Calculations on TeSe2 (P2_1) with r²SCAN and r²SCAN+rVV10 yield a maximum Pockels coefficient r_max of 29.7 pm/V, a maximum electro-optic figure of merit n³r of 1252 pm/V and a max. EO figure of merit n³r/εr (εr parallel to the field) of 58.2 pm/V.
With DFT-r2SCAN, we obtain for PbZrO4 (I4_1md) a maximum Pockels coefficient r_max of 2.04 pm/V, a maximum electro-optic figure of merit n³r of 24.7 pm/V and a max. EO figure of merit n³r/εr (εr parallel to the field) of 1.08 pm/V.
With r²SCAN and r²SCAN+rVV10, we obtain for ordered CdTe0.5Se0.5 (I-42d) a maximum Pockels coefficient r_max of 5.51 pm/V, a maximum electro-optic figure of merit n³r of 104 pm/V and a max. EO figure of merit n³r/εr (εr parallel to the field) of 10.0 pm/V.
Calculations on SbB3O6 (C2) with DFT-r2SCAN yield a maximum Pockels coefficient r_max of 6.38 pm/V, a maximum electro-optic figure of merit n³r of 38.4 pm/V and a max. EO figure of merit n³r/εr (εr parallel to the field) of 3.77 pm/V.
With r²SCAN and r²SCAN+rVV10, we obtain for ordered Ga0.25Al0.75Sb (P-43m) a maximum Pockels coefficient r_max of 3.15 pm/V, a maximum electro-optic figure of merit n³r of 118 pm/V, a max. EO figure of merit n³r/εr (εr parallel to the field) of 9.49 pm/V and a refractive index n of 3.35.
Calculations on half-Heusler YNiBi (F-43m) with DFT-r2SCAN yield a maximum Pockels coefficient r_max of 8.50 pm/V, a maximum electro-optic figure of merit n³r of 741 pm/V, a max. EO figure of merit n³r/εr (εr parallel to the field) of 32.9 pm/V and a refractive index n of 4.433.
With DFT-r2SCAN, we obtain for half-Heusler TiCoSb (F-43m) a maximum Pockels coefficient r_max of 1.51 pm/V, a maximum electro-optic figure of merit n³r of 120 pm/V, a max. EO figure of merit n³r/εr (εr parallel to the field) of 4.07 pm/V and a refractive index n of 4.294.
With r²SCAN and r²SCAN+rVV10, we obtain for BiIn3S4 (Cc) a maximum Pockels coefficient r_max of 7.79 pm/V, a maximum electro-optic figure of merit n³r of 229 pm/V and a max. EO figure of merit n³r/εr (εr parallel to the field) of 14.6 pm/V.
With r²SCAN and r²SCAN+rVV10, we obtain for SiP2S6 (R3) a maximum Pockels coefficient r_max of 1.68 pm/V, a maximum electro-optic figure of merit n³r of 33.8 pm/V and a max. EO figure of merit n³r/εr (εr parallel to the field) of 2.77 pm/V.
Calculations on AgGaGeSe4 (I-4) with r²SCAN and r²SCAN+rVV10 yield a maximum Pockels coefficient r_max of 5.94 pm/V, a maximum electro-optic figure of merit n³r of 116 pm/V and a max. EO figure of merit n³r/εr (εr parallel to the field) of 11.8 pm/V.
Calculations on shimazakiite-4O (calcium pyroborate) with DFT-r2SCAN yield a maximum Pockels coefficient r_max of 0.05 pm/V, a maximum electro-optic figure of merit n³r of 0.23 pm/V and a max. EO figure of merit n³r/εr (εr parallel to the field) of 0.03 pm/V.
With DFT-r2SCAN, we obtain for Li3AlGeO5 (Pna2_1) a maximum Pockels coefficient r_max of 1.85 pm/V, a maximum electro-optic figure of merit n³r of 8.77 pm/V and a max. EO figure of merit n³r/εr (εr parallel to the field) of 1.28 pm/V.
Calculations on Mg2ZnTeO6 (R3) with DFT-r2SCAN yield a maximum Pockels coefficient r_max of 3.86 pm/V, a maximum electro-optic figure of merit n³r of 26.4 pm/V and a max. EO figure of merit n³r/εr (εr parallel to the field) of 1.64 pm/V.
Calculations on MoTe2 (molybdenum ditelluride) (P-6m2) with r²SCAN and r²SCAN+rVV10 yield a maximum Pockels coefficient r_max of 0.06 pm/V, a maximum electro-optic figure of merit n³r of 5.00 pm/V and a max. EO figure of merit n³r/εr (εr parallel to the field) of 0.25 pm/V.
With r²SCAN and r²SCAN+rVV10, we obtain for ordered MgSn0.5Si0.5As2 (I-4) a maximum Pockels coefficient r_max of 3.86 pm/V, a maximum electro-optic figure of merit n³r of 107 pm/V and a max. EO figure of merit n³r/εr (εr parallel to the field) of 9.36 pm/V.
Calculations on ZnIn2Te4 (zinc indium telluride) (P-42m) with r²SCAN and r²SCAN+rVV10 yield a maximum Pockels coefficient r_max of 6.66 pm/V, a maximum electro-optic figure of merit n³r of 174 pm/V and a max. EO figure of merit n³r/εr (εr parallel to the field) of 14.6 pm/V.
With DFT-r2SCAN, we obtain for ZnBeS2 (Pna2_1) a maximum Pockels coefficient r_max of 0.87 pm/V, a maximum electro-optic figure of merit n³r of 10.6 pm/V and a max. EO figure of merit n³r/εr (εr parallel to the field) of 1.28 pm/V.
Calculations on sillenite bismuth silicon oxide with DFT-r2SCAN yield a maximum Pockels coefficient r_max of 2.55 pm/V, a maximum electro-optic figure of merit n³r of 30.5 pm/V, a max. EO figure of merit n³r/εr (εr parallel to the field) of 0.59 pm/V and a refractive index n of 2.288. Experimentally, it has a refractive index of 2.54.
Calculations on LiC5H3O2N4·2H2O (P1) with r²SCAN and r²SCAN+rVV10 yield a maximum Pockels coefficient r_max of 1.93 pm/V, a maximum electro-optic figure of merit n³r of 9.73 pm/V and a max. EO figure of merit n³r/εr (εr parallel to the field) of 2.37 pm/V.
Calculations on La2Ti2O7 (lanthanum dititanate) (Cmc2_1) with DFT-r2SCAN yield a maximum Pockels coefficient r_max of 21.6 pm/V, a maximum electro-optic figure of merit n³r of 260 pm/V and a max. EO figure of merit n³r/εr (εr parallel to the field) of 4.86 pm/V.
With DFT-r2SCAN, we obtain for La3SiO2N3 (Fmm2) a maximum Pockels coefficient r_max of 5.46 pm/V, a maximum electro-optic figure of merit n³r of 86.2 pm/V and a max. EO figure of merit n³r/εr (εr parallel to the field) of 2.12 pm/V.
With DFT-r2SCAN, we obtain for RhSbO4 (I4_1md) a maximum Pockels coefficient r_max of 5.28 pm/V, a maximum electro-optic figure of merit n³r of 106 pm/V and a max. EO figure of merit n³r/εr (εr parallel to the field) of 9.74 pm/V.
With r²SCAN and r²SCAN+rVV10, we obtain for ordered Mg0.75Hg0.25Se (Pmn2_1) a maximum Pockels coefficient r_max of 3.59 pm/V, a maximum electro-optic figure of merit n³r of 42.8 pm/V and a max. EO figure of merit n³r/εr (εr parallel to the field) of 4.64 pm/V.
Calculations on Ag2GeSe2S (Cmc21) with r²SCAN and r²SCAN+rVV10 yield a maximum Pockels coefficient r_max of 8.02 pm/V, a maximum electro-optic figure of merit n³r of 223 pm/V and a max. EO figure of merit n³r/εr (εr parallel to the field) of 16.9 pm/V.